First-principles data

Compound	Symmetry	System	observed	Theory	Remark	Volume per atom [Å³/atom]
Cu3In	#221	-	-	r2SCAN+SOC	-	14
Fe3Ni3Zn2C2	#69	-	-	DFT-HSE06	-	11
BaGe2Te3	#164	-	-	DFT-r2SCAN	-	32
Cu2Sb	#225	-	Cu2Sb (P4/nmm): volume = 16.28 Å³/atom (diffraction)	DFT-HSE06	-	18
Ga3Al3P2Sb4	#156	-	-	DFT-r2SCAN	-	26
MgCuZnCdSe4	I-4	-	-	DFT (LDA)	-	24
Hg2Ag3	#12	-	-	DFT-HSE06	-	19
Rh2PtInB	#123	-	-	MACE-MPA-0 (machine-learned potential)	-	14
PdSe2Br6	#2	at 4 gigapascals	-	rVV10	-	26
TiRh2NiB	#123	-	-	r2SCAN+rVV10	-	12
Ti2NbMo3N6	R3	-	-	PET-OMat-S (machine-learned potential)	-	10
SrZn2O3	#71	-	-	PBEsol+D3	-	12
Ge5SiN8	#216	ε_biax = -1.5% in the (111) plane	-	DFT-r2SCAN	-	9
Cd3HgZn2TeSe5	Cm	-	-	PET-OMat-S (machine-learned potential)	-	29
PdGeS4	#10	at 8 gigapascals	-	rVV10	doubtful: it relaxed to a cell whose proportions differ from the given one's by over 8%	18
AgCuPS4	#82	-	-	DFT-PBEsol	-	21
LaYSe3	#43	-	-	DFT-r2SCAN	-	32
SrZrO3	#62	ε_biax = -1% in the (001) plane	unstrained SrZrO3 (Pnma): volume = 13.79 Å³/atom (diffraction)	rigid-ion Morse (force field)	-	14
PtCuAg2	P4mm	-	-	EAM (force field)	doubtful: it relaxed to a cell whose proportions differ from the given one's by over 8%	15
LiYAuIn	F-43m	-	-	DFT-PBEsol	-	19
rock-salt TiN	Fm-3m	-	volume = 9.51 Å³/atom (diffraction)	DFT-r2SCAN	-	10
half-Heusler LiZnP	-	ε_biax = -1% in the (111) plane	unstrained LiZnP (F-43m): volume = 16.08 Å³/atom (diffraction)	SevenNet-l3i5 (machine-learned potential)	-	16
SnSi4C5	#82	-	-	DFT-PBEsol	-	11
AgBTeSe	#24	-	-	DFT-r2SCAN	-	22